kotulskite (PdTe) (space group P6₃/mmc), tin atom occupying a tellurium lattice site, 1 out of 16 / r²SCAN / lattice constant a 4.177 Å / lattice constant c 5.728 Å / mean distance from the doped site to its 6 nearest neighbours 2.772 Å / change in volume per atom -0.376 %
Ru₂Y₄Mg₃ (space group P2/m), (110) slab, 10.2 Å slab / SG4 (remark: doubtful: it includes the strain energy of another functional's geometry) / surface energy 1.30 J/m²
Mg₂C₃ (space group C2/m), (100) slab, 9.3 Å slab / N12-SX / ionization potential 4.33 eV
ordered Mg₀.₅Zn₀.₅TiO₃ (space group R3) / PET-MAD-S 1.6+D3(BJ) (machine-learned potential) / volume 10.1 Å³ per atom
Pd₂La₈Se₂SO₃ (space group C2/m) / PBEsol / volume 22.5 Å³ per atom
SnCoHf₂ (space group P2₁/m), (010) slab, 7.2 Å slab / HSEsol+SOC / work function 4.03 eV
Mo₃Hf₂Si₄ (space group P2₁/c), (100) slab, 12.5 Å slab / vdW-DF3-opt2 / density of states within about 0.2 eV of the Fermi level 0.629 states/eV per atom
Co4Ni3 (space group P63/m), (0001) surface, 5.9 Å film / HSE06 / computed band gap 0.00 eV
Cu₅Pt₂ (space group C2/c), (001) slab, 10.2 Å slab / r²SCAN / computed band gap 0.00 eV
RhAsP (space group P21/c) / PBEsol / transverse speed of sound in a polycrystal 3.727 km/s / elastic Debye temperature 488.5 K
A15 Nb3Sn (space group Pm-3n), Cu substituting for Nb, 1 in 24 / PBEsol / density of states within about 0.4 eV of the Fermi level 0.964 states/eV per atom
SrCaO4 (space group C2/m) / r²SCAN (remark: doubtful: it relaxed to a cell whose proportions differ from the given one's by over 8%) / volume 13.7 Å³ per atom
RbTeF6, (11-20) film, about 8 Å thick (on the ordered crystal's own axes), with Cl for the outermost F / LDA (remark: doubtful: the average over energy may be far from the value at the Fermi level itself, and can even change the other way) / density of states within about 0.2 eV of the Fermi level 0.675 states/eV per atom
Y₂SrF₈ (space group C2/m) / HSE06 / energy of formation -4.28 eV per atom
AcBr₂I (space group Cmcm), (001) slab, 9.5 Å slab / PBEsol / electron affinity 3.32 eV
Mo₇CuN₈ (space group P3m1), widely separated impurity pair / SevenNet-l3i5 (machine-learned potential) / interaction energy of the pair (negative for attraction) -0.068 eV
Bi₅Pd₂Zr₄Sb (space group Fmm2) / HSE06 (remark: doubtful: it includes the strain energy of another functional's geometry) / energy of formation -0.49 eV per atom
ordered WAl₀.₅In₀.₅O₄ (space group C2/c) / AM05 (remark: doubtful: it includes the strain energy of another functional's geometry) / energy of mixing from WAlO4 and WInO4 in the I41/a structure 27.33 meV/atom
CrTi₃N₄ (space group Pmmm), neutral vacancy on the chromium sublattice, cell size N_atoms = 32 / PBEsol (remark: doubtful) / net spin moment of the cell 4.406 μB
ZnHgCdS₃ (space group P2₁), (100) slab, 12.0 Å slab / r2SCAN+D3(BJ) / ionization potential 6.09 eV
α-V₂Cu₃O₈ / HSE06 / volume 12.7 Å³ per atom [measured: volume 11.98 Å³/atom (diffraction)]
Al₃GaIn₂Sb₆ (space group Pm), germanium atom occupying an antimony lattice site (site 4 of 6), 1 out of 24 / LDA (remark: doubtful: it includes the strain energy of another functional's geometry) / substitution energy 0.70 eV
V₂Mg₂SrO₈ (space group R3m) / PET-OMat-S (machine-learned potential) / highest zone-centre vibration of the computed cell 1047 cm⁻¹
ordered Hf₀.₂₅Zr₀.₅Ti₀.₂₅N (space group P4mm), molybdenum atom occupying a zirconium lattice site (site 1 of 2), 1 out of 8 / mBEEF / density of states within about 0.4 eV of the Fermi level 0.360 states/eV per atom